At the MACE-MPA-0 (a learned potential that was trained on PBE), at its own relaxed structure and not DFT's level, InAs shows a formation energy of -0.2 eV per atom. As measured, it has a formation enthalpy of -58 kJ/mol (cubic).
According to vdW-DF2, Ga3Sc5 [P63/mcm] has a lattice constant a of 8.197 Å and a lattice constant c of 6.049 Å. When Ga3Sc5 (P63/mcm) is measured, a = 8.067, c = 6.036 Å (Si3Mn5 type).
At the BLYP level, AlFe [Pm-3m] shows a bulk modulus of 162 GPa. Measurements on AlFe (Pm-3m) find a bulk modulus of 138 GPa (298 K, isothermal).
At the r2SCANh level, MgEu9B20O41S2 [P63/m] shows a theoretical band gap of 0.1 eV.
According to MS2, cubic TiSrO3 (remark: without LO-TO splitting) has a highest zone-center phonon of 538 cm⁻¹. In the lab, it shows a highest zone-centre phonon of 546 cm⁻¹ (cubic perovskite, earlier experimental reports).
At the PBE0 level, cubic Laves phase LaAl2 [Fd-3m] shows a volume of 22 Å³ per atom.
At the RPBE level, Heusler Co2MnSi [Fm-3m] shows a spin moment of Co of 1.06 μB and a spin moment of Mn of 2.95 μB. When it is measured, the ordered moment is 0.75 μB (Heusler, for Co) and the ordered moment is 3.57 μB (Heusler, for Mn).
At the HSE06+D3 level, Na [Im-3m] shows a lattice constant a of 4.052 Å. Measurements on it find a = 4.28 Å (bcc, 298 K).
At the r2SCAN, corrected for spin-orbit coupling level, SnSr2Se5 [P21212] shows a formation energy of -1.4 eV per atom.
At the DFT-PBEsol level, RbYTe2O6 [Pnma] shows a volume of 18 Å³ per atom. Experiment gives it a volume of 17.90 Å³/atom (298 K, diffraction).
According to DFT-PBE, Mn2SiO4 [Pnma] has a formation energy of -1.9 eV per atom. Experimentally, it has a formation enthalpy of -1725 kJ/mol (tephroite, 298 K).
According to HSEsol, Bi4O3(BO3)2 [P21/c] has a theoretical band gap of 4.0 eV. Experimentally, Bi4O3(BO3)2 (P21/c) has a band gap of 3.02 eV.